Calculations on InAl4P4As [Imm2] with HSEsol+SOC (remark: doubtful) yield a hole mass (harmonic mean over directions) of 0.344 m_e. With HSE06 hybrid DFT, we obtain for the (100) surface of MgNiSn2 [Cmmm] (11.5 Å thick film) a density of states within about 0.2 eV of the Fermi level of 0.363 states/eV per atom. Calculations on FeB [Cmcm] with DFT-LDA yield a density of states within about 0.4 eV of the Fermi level of 0.857 states/eV per atom, a spin polarisation near the Fermi level of -51.37 % and a largest spin moment on one atom of 1.050 μB. Experimentally, FeB (Pnma) has an ordered moment of 1.1 μB (for Fe, 4 K, magnetisation). With DFT (PBEsol), we obtain for the (100) surface of YNiCuSi2 [I-4m2] (7.9 Å film) a computed band gap of 0.00 eV. Calculations on Zr4Pt2Pd2AlGa3 [Imm2] with r2SCAN meta-GGA yield a density of 9.709 g/cm³, a mean distance to the nearest neighbour of 2.698 Å, a lattice constant a of 4.476 Å, a lattice constant b of 11.86 Å, a lattice constant c of 7.757 Å and a mean distance from Ga to its 11 nearest neighbours of 2.871 Å. Calculations on a (10-10)-oriented film of PdAuSb2 (around 15 angstroms thick, outermost antimony swapped out for bismuth) with DFT (PBEsol) yield a work function of 4.11 eV. Calculations on Bi2OS2 [P4/nmm] with rev-vdW-DF2 yield a computed widest gap near the Fermi level of 0.986 eV and a computed gap between filled and empty levels of 0.986 eV. As measured, it has an optical gap of 0.99 eV (from a Tauc plot that assumes a direct transition, at an unstated temperature, by diffuse reflectance, on a powder). Calculations on an atomically thin sheet of BiSF [Pnma] (3 layers thick) with vdW-DF2 yield an ionization potential of 6.39 eV. Calculations on the (100) surface of Sc3NiC4 [Immm] (5.1 Å thick film) with DFT (PBEsol) yield a work function of 3.84 eV. With r2SCAN meta-GGA, we obtain for a substitutional Pd impurity at the Au site (site 3 of 3) in La2Au4CuGa3 [P-4m2] (x_Pd = 12.5%) a lattice constant a of 4.475 Å, a lattice constant c of 10.21 Å, a mean distance from the doped site to its 5 nearest neighbours of 2.500 Å and a change in volume per atom of -0.591 %. Calculations on the (010) surface of Ca6Pt5Ag [Cmmm] (14.6 Å thick film) with r2SCAN meta-GGA (remark: doubtful) yield a work function of 2.89 eV. Calculations on In3Al4P2As5 [Cm] with HSE06 hybrid DFT yield a computed band gap of 1.93 eV. With MS1, we obtain for MgCrFe2B4 [Pmmm] a density of states within about 0.4 eV of the Fermi level of 0.290 states/eV per atom, a spin polarisation near the Fermi level of -10.35 % and a largest spin moment on one atom of 1.558 μB. Calculations on CdAt2 [R-3m] with HSE06+D3 (remark: doubtful) yield a hole mass (harmonic mean over directions) of 0.708 m_e. Calculations on Ti2GaN [P6_3/mmc] with optB88-vdW yield a density of states within about 0.4 eV of the Fermi level of 0.437 states/eV per atom. Calculations on the (11-20) surface of Ni2Ga2Al [P-3m1] (6.0 Å thick film) with r2SCAN meta-GGA yield a surface energy of 1.59 J/m². Calculations on Y2Pt6Si [C2/m] with r2SCAN meta-GGA yield a shortest distance between two atoms of 2.388 Å. Calculations on a substitutional Ni impurity at the Co site in Rh7Co [Fm-3m] (sublattice concentration 1/4) with DFT (PBEsol) (remark: not the ground state) yield a substitution energy of -0.09 eV. With DFT-LDA, we obtain for a substitutional Li impurity at the Ag site (site 13 of 17) in Ag17Cu3 [P1] (sublattice concentration 1/34) (remark: doubtful: it includes the strain energy of another functional's geometry) a substitution energy of -0.64 eV. With PBEsol+DMFT, we obtain for the (010) surface of Fe4Co [Fmmm] (7.9 Å film) a largest lasting moment of a d shell in the paramagnet of 2.511 μB and a largest instantaneous moment of a d shell of 2.745 μB. With r2SCAN meta-GGA, we obtain for a neutral Mo-on-vanadium antisite in VMo4Ge3 [C2/c] (32-atom simulation cell, with respect to the elemental phases) a formation energy of 0.57 eV. With DFT (PBEsol), we obtain for FrGaSSe [P-1] a static dielectric constant of 9.1. Calculations on a substitutional Sb impurity at the Ge site (4-fold site) in Sr2ScIr4Ge3 [P-4m2] (sublattice concentration 1/12) with SOGGA yield a density of states within about 0.4 eV of the Fermi level of 0.370 states/eV per atom. Calculations on Mg3MnSn2Br18 [P-1] with HSE06 hybrid DFT yield a largest spin moment on one atom of 3.694 μB.